Calculated properties

[DFT-PBEsol] Heusler TiFe₂Sn: energy of formation = -0.37 eV/atom
[MACE-MPA-0 (machine-learned potential)] B2 TiRu (space group Pm-3m, No. 221), (001) in-plane biaxial strain of +0.5%: volume = 14.7 Å³/atom; vs observed: unstrained TiRu (Pm-3m): volume 14.47 Å³/atom (diffraction)
[DFT-PBEsol] zinc-blende ZnS (space group F-43m, No. 216), under 5 GPa pressure: bulk modulus = 101 GPa; vs observed: ZnS (zincblende, F-43m) at ambient pressure: bulk modulus 77 GPa
[DFT-PBEsol] PbTiO₃ (space group P4mm, No. 99), (001) in-plane biaxial strain of +0.75% (remark: without LO-TO splitting): top optical phonon = 626 cm-1; vs observed: unstrained PbTiO3 (tetragonal, P4mm): highest zone-centre phonon 794 cm⁻¹ (single crystal, A1(LO3) mode, Raman)
[DFT-r2SCAN] AuAg₂Sb (space group P-3m1, No. 164): lowest optical phonon at the zone centre (negative if imaginary) = 33.82 cm⁻¹
[DFT-PBEsol] GaN: shear modulus (Hill average) = 107.9 GPa, Young's modulus (Hill average) = 271.8 GPa, elastic constant C11 = 345.3 GPa, elastic constant C12 = 127.3 GPa, elastic constant C13 = 91.47 GPa, elastic constant C33 = 384.5 GPa; vs observed: shear modulus 118 GPa, Young's modulus 294 GPa, C11 390 GPa (wurtzite, single crystal, bulk), C12 141 GPa (wurtzite, 300 K), C13 110 GPa (wurtzite, 298 K), C33 398 GPa (single crystal, 300 K)
[DFT-PBEsol] ZnLa (space group Pm-3m, No. 221): elastic constant C44 = 39.36 GPa, Drude plasma energy (mean over directions) = 5.065 eV, resistivity times mean free path, ρλ (mean over directions) = 10.73 10⁻¹⁶ Ω m², Poisson's ratio (Hill average) = 0.280, longitudinal speed of sound in a polycrystal = 3.621 km/s, transverse speed of sound in a polycrystal = 2.003 km/s
[WC] beta-Sn (space group I41/amd), +2.4% biaxial strain in the (001) plane, other dimensions held: density of states within about 0.2 eV of the Fermi level = 0.508 states/eV per atom, mean Fermi velocity = 12.60 10⁵ m/s, Drude plasma energy (mean over directions) = 8.916 eV, Drude plasma energy (in the basal plane) = 9.229 eV, Drude plasma energy (along c) = 8.255 eV, resistivity times mean free path, ρλ (mean over directions) = 8.428 10⁻¹⁶ Ω m²